Simulation summary

orthorhombic Sc₅SbSe₄ [Immm, no. 71] / r2SCAN+rVV10 / density 5.20 g/cc / energy relative to competing phases 44 meV atom⁻¹ / atomisation energy per atom 5.15 eV atom⁻¹ / Fermi-level density of states 0.56 per eV per atom
triclinic Al₂₄TiB₇N₃₂ [P1, no. 1] / DFT (r2SCAN) (remark: the magnetic order is undecided) / magnetic moment per atom 0.0 μB per atom
monoclinic ordered AgInTe₀.₅S₁.₅ [C2, no. 5] / DFT (r2SCAN) / density 5.21 g/cc / energy relative to competing phases 20 meV atom⁻¹ / atomisation energy per atom 3.21 eV atom⁻¹
LaNi2PtB [Imma], (121) surface, no spin / DFT (r2SCAN) / surface energy per unit area 1.5 J m⁻²
orthorhombic Cs₂S₃ (dicesium trisulfide) [Cmc2₁, no. 36] / hybrid DFT (HSE06) / E_f -0.9 eV atom⁻¹
monoclinic SnGeS₃ [P2₁/c, no. 14], (210)-oriented surface / r2SCAN+rVV10 / surface energy per unit area 0.2 J m⁻²
monoclinic Pb₃TiO₅ [P2₁/m, no. 11] / hybrid DFT (HSE06) / magnetic moment per atom 0.0 μB per atom
monoclinic La₂Ga₆Al [C2/m, no. 12], no spin / DFT (r2SCAN) / calculated energy band gap 0.0 eV
orthorhombic NaCN₂H (sodium hydrogen cyanamide) [Pbcm, no. 57], (111)-oriented surface / DFT (r2SCAN) / surface energy per unit area 0.3 J m⁻²
skutterudite LaOs₄Sb₁₂, (301)-oriented surface / r2SCAN+rVV10 / surface energy per unit area 1.3 J m⁻²
tetragonal SrMg₄Ag₂ [P4₂/mnm, no. 136] / r2SCAN+rVV10 / density 4.04 g/cc / energy relative to competing phases -15 meV atom⁻¹ / atomisation energy per atom 2.41 eV atom⁻¹ / Fermi-level density of states 0.40 per eV per atom
tetragonal Cs₂KZrOF₅ [I4mm, no. 107] / DFT (r2SCAN) / density 4.19 g/cc / energy relative to competing phases -5 meV atom⁻¹ / atomisation energy per atom 4.90 eV atom⁻¹
orthorhombic Mn₃O₂(BO₃) [Pbam, no. 55], (201)-oriented surface / r2SCAN+U (remark: with the H2O split) / cation-site H₂O adsorption energy -1.18 eV / ΔΔE_ads(CO − H₂O) at a metal/metalloid ion site 0.50 eV
hexagonal SrPt₃Zn₂ [P6/mmm, no. 191] / DFT (r2SCAN) / atomic volume 18 Å³/atom
Ag2MgGeTe4 [I-4], (101) surface / r2SCAN+rVV10 (remark: may be polar) / surface energy per unit area 0.4 J m⁻²
tetragonal GaZrSe [P4/nmm, no. 129] / r2SCAN+rVV10 / shear modulus of elasticity 46 GPa / tensile modulus 120 GPa
monoclinic Ce₇Ti₄O₆Se₁₂ [Cm, no. 8] / DFT (r2SCAN) (remark: the magnetic order is undecided) / max. atomic moment 1.02 Bohr magnetons / magnetization 0.01 T / absolute value of the spin polarization at EF 8 % / magnetic energy difference ΔE = E_other − EFM (lowest-energy other order) -15 meV per magnetic atom
tetragonal Fe₄Co₅ [I4/mmm, no. 139], (310)-oriented surface / DFT (r2SCAN) / work function 4.1 eV
monoclinic ordered Mg₀.₅Cd₀.₂₅Zn₀.₂₅Se₀.₀₆₂₅S₀.₉₃₇₅ [Cm, no. 8] / r2SCANh / calculated band gap with SOC 3.39 eV / density 3.36 g/cc / energy relative to competing phases 29 meV atom⁻¹
3R-cuprous aluminate / DFT (r2SCAN) / atomic volume 10 Å³/atom; vs lab value: volume 10.04 Å³/atom (diffraction)
tetragonal La₄InSb₂ [I4̄2d, no. 122] / r2SCAN+rVV10 / E_f -1.1 eV atom⁻¹
Sc4SnS2 [Cmcm] / r2SCAN+rVV10 / density 4.23 g/cc / energy relative to competing phases 23 meV atom⁻¹ / atomisation energy per atom 5.30 eV atom⁻¹ / Fermi-level density of states 0.61 per eV per atom
hexagonal TiCoGe [P6̄2m, no. 189], (202̄1)-oriented surface, slab: large / DFT (r2SCAN) / DFT-r2SCAN adsorption energy of atomic sulfur -2.73 eV
rhombohedral Si₆₄O [R3̄m, no. 166] / DFT (r2SCAN) / magnetic moment per atom 0.0 μB per atom
Ba12MnRu3O28 [P1] / DFT (r2SCAN) (remark: the magnetic order is undecided) / max. atomic moment 1.37 Bohr magnetons / magnetization 0.05 T / magnetic energy difference ΔE = E_other − EFM (lowest-energy other order) 4 meV per magnetic atom
rhombohedral Fe₂Co₂Al [R3̄m, no. 166], (011̄5)-oriented surface / RPBE / E_ads(O) from RPBE -0.451 eV
RbInTe2 [I4/mcm], (110) surface / DFT (r2SCAN) (remark: may be polar) / surface energy per unit area 0.6 J m⁻²
rhombohedral RbTbO₂ [R3̄m, no. 166] / DFT (r2SCAN) / density 6.63 g/cc / energy relative to competing phases -111 meV atom⁻¹
orthorhombic Cd₂GeAs₄ [Pnma, no. 62] / DFT (r2SCAN) / atomic volume 25 Å³/atom; vs lab value: volume 24.12 Å³/atom (diffraction)
orthorhombic K₂Ag₂GeS₄ [Fddd, no. 70] / hybrid DFT (HSE06) / calculated energy band gap 2.8 eV
Na2MgPb [P63/mmc], (0001) surface / RPBE (remark: on (0001), next to Mg, Na and Pb) / RPBE activation energy for N₂* dissociation 4.41 eV / RPBE energy barrier for dissociative chemisorption of N₂(g) 4.34 eV / DFT-RPBE energy of side-by-side N₂ dissociation products 2.74 eV / RPBE transition-state energy for N₂ dissociation 4.338 eV
LaTi2N2 [Immm], neutral N vacancy / DFT (r2SCAN) / change in total cell magnetization due to one vacancy 0.55 Bohr magnetons